formula  space group  method  volume [Å³/atom]  measured
ordered In₀.₅Al₀.₅Br₂  I4₁/a  r2SCAN+rVV10  32.7  -
SrB₂O₃F₂  P2₁  PBE  10.3  -
Tl₃U₄O₁₂  Im3̄m  r2SCAN  16.6  -
Li3SbS4  R3c  r2SCAN  21.7  -
orthorhombic perovskite YGaO₃  -  r2SCAN  11.0  -
eta-trimanganese dinitride  -  r2SCAN  10.6  -
Ag2BiTeI3  Cm  r2SCAN+rVV10  35.8  -
ordered K₁.₂₅Na₀.₇₅O  Amm2  HSE06  18.9  -
Be₂(HPO₃)(H₂PO₂)₂·H₂O  P1  PBE  14.2  -
AlTiTaO6  P2  r2SCAN  10.1  -
Ti₂VC₃  I4/mmm  r2SCAN  9.7  -
Lu₃InSe₆  P2₁/m  r2SCAN+rVV10  24.2  -
CaPtB  P213  PBE  17.1  -
CsY₅CoI₈  P4/m  r2SCAN+U+rVV10  36.2  -
BeMnO₂  P4̄m2  r2SCAN+U+rVV10  9.4  -
TlCuCoWO₆  P1̄  r2SCAN+U  13.9  -
Mg2Ru5Sn2Sb  Cm  r2SCAN  15.7  -
BaMnTc₂O₆  R3  r2SCAN+U  12.3  -
Ti₅Cl₄  P3m1  r2SCAN+D4  18.8  -
chalcopyrite zinc germanium diphosphide  -  r2SCAN+rVV10  19.7  volume = 20.05 Å³/atom (diffraction)
Co2Be7Si2  Pm  PBE  8.9  -
Gd₃Ga₂  P4/mbm  r2SCAN  26.0  Gd3Ga2 (I4/mcm): volume = 25.62 Å³/atom (diffraction)
YNi2Sn2  I4/mmm  r2SCAN  19.5  -
Zr₅SiSb₃  P6₃/mcm  r2SCAN+rVV10  20.8  -
TaCo₅  F4̄3m  r2SCAN  11.9  -
PbIBr  Pnma  r2SCAN+rVV10  33.6  -
ZrTa₂CoB₆  Amm2  r2SCAN  9.7  -
NaCuPd₂O₄  P4₂/mmc  r2SCAN  10.9  -
PtBe  P6₃/mmc  r2SCAN  11.9  -
RaRu₂O₆  P3̄1m  r2SCAN  15.6  -
Gd₂LuPt₂  C2/m  r2SCAN  24.4  -
ordered Cs₂.₅Na₀.₅As  R3̄m  r2SCAN+rVV10  42.3  -